Computed values

- GaBP2 (space group R3m), +2% biaxial strain in the (0001) plane, other dimensions held: DFT-PBE (remark: without LO-TO splitting) highest optical phonon frequency at Γ 701 1/cm
- cubic Cu3N, -3.6% uniaxial strain along [001]: PBEsol+U (remark: without LO-TO splitting) highest optical phonon frequency at Γ 815 1/cm [measured: Cu3N (cubic anti-ReO3, Pm-3m): highest zone-centre phonon = 629.1 cm⁻¹ (film, FTIR reflectivity and transmissivity)]
- trigonal Al3AsNP (space group P3m1): MACE-MPA-0 (machine-learned potential) (remark: without LO-TO splitting) highest optical phonon frequency at Γ 616 1/cm
- cubic Ni3O4Zn (space group Pm-3n): DFT-PBE (remark: without LO-TO splitting) highest optical phonon frequency at Γ 603 1/cm
- rock-salt SrTe, +1.6% biaxial strain in the (001) plane, other dimensions held: DFT-PBE (remark: without LO-TO splitting) highest optical phonon frequency at Γ 119 1/cm
- cubic GaIn3P4 (space group I-43m): PET-MAD-S 1.6 (machine-learned potential) (remark: without LO-TO splitting) highest optical phonon frequency at Γ 315 1/cm
- hexagonal Mg3Se4Zn (space group P-6m2): MACE-MPA-0 (machine-learned potential) (remark: without LO-TO splitting) highest optical phonon frequency at Γ 282 1/cm
- rhombohedral GaIn2LuO6 (space group R3): MACE-MPA-0 (machine-learned potential) (remark: without LO-TO splitting) highest optical phonon frequency at Γ 605 1/cm
- CaCd3Zn2S6 (space group P3m1): PET-MAD-S 1.6 (machine-learned potential) (remark: without LO-TO splitting) highest optical phonon frequency at Γ 369 1/cm
- monoclinic B4CoFe3 (space group Pm): PET-OMat-S (machine-learned potential) (remark: without LO-TO splitting) highest optical phonon frequency at Γ 745 1/cm
- cubic Al2LiNi (space group Fm-3m): DFT-PBE (remark: without LO-TO splitting) highest optical phonon frequency at Γ 473 1/cm
- TiSiN2O (space group Cc): MACE-MPA-0+D3(BJ) (machine-learned potential) (remark: doubtful: it relaxed to a cell whose proportions differ from the given one's by over 8%; without LO-TO splitting) highest optical phonon frequency at Γ 929 1/cm